formula & symmetry & method & formation energy from the elements [eV per atom] & measured \\
\hline
CaAgPO4 & Cmcm & r²SCAN & -2.4 & - \\
O7 Ru1 Sr3 Ti1 & I4mm & r²SCAN & -2.8 & - \\
MnP-type molybdenum monoarsenide & - & r²SCAN & -0.3 & - \\
Li6BeZrF12 & I41/amd & r²SCAN & -3.5 & - \\
InMo3Se3 & P63/m & r2SCAN+rVV10 & -0.5 & - \\
Co3 Cs2 S4 & Ibam & r²SCAN & -0.9 & - \\
potassium chromium(III) sulfate (KCr(SO₄)₂) & P3̄ & r2SCAN+U & -1.9 & KCr(SO4)2 (trigonal): formation enthalpy -2352 kJ/mol, or -2.031 eV/atom \\
barium cadmium tantalate (Ba₃CdTa₂O₉) & P3̄m1 & r²SCAN & -3.1 & - \\
calcium zirconium oxide (CaZrO₃) & R3c & r²SCAN & -3.6 & CaZrO3 (Pnma): formation enthalpy -1767 kJ/mol, or -3.662 eV/atom (298 K, Kubaschewski's thermochemical tables) \\
Be2Ge2As3P & C2 & r²SCAN & -0.3 & - \\
C₈H₈CaO₈ & P1̄ & r2SCAN+rVV10 & -1.0 & - \\
yttrium(III) carbonate (Y₂(CO₃)₃) & I2₁3 & r²SCAN & -2.4 & - \\
Ba2 Cu2 F12 Ga1 & P1̄ & r²SCAN & -3.0 & - \\
potassium pentafluoroaluminate (K₂AlF₅) & P4/mmm & r²SCAN & -3.5 & - \\
Ba2 O7 Sb2 & Imma & r²SCAN & -2.2 & - \\
perovskite cerium scandate & - & r2SCAN+U & -3.9 & - \\
Cu1 Ni3 O4 & Cmmm & r2SCAN+U & -1.1 & - \\
ScUS3 & Cmcm & r²SCAN & -2.1 & - \\
double perovskite barium magnesium tungstate & - & r²SCAN & -3.0 & - \\
Mo1 O6 Ta2 & P3̄1m & r2SCAN+U & -2.7 & - \\
Sn1 Ta3 & Pm3̄n & r²SCAN & -0.1 & - \\
L10 NiPt & P4/mmm & r²SCAN & -0.1 & Pt0.5Ni0.5 (alloy, Fm-3m): formation enthalpy -9.264 kJ/mol (298 K, solid solution, from solid Pt and Ni) \\
Ca1 O5 Si1 Sn1 & C2/c & r²SCAN & -2.8 & - \\
Ge1 O8 W1 Y2 & I4̄ & r²SCAN & -3.0 & - \\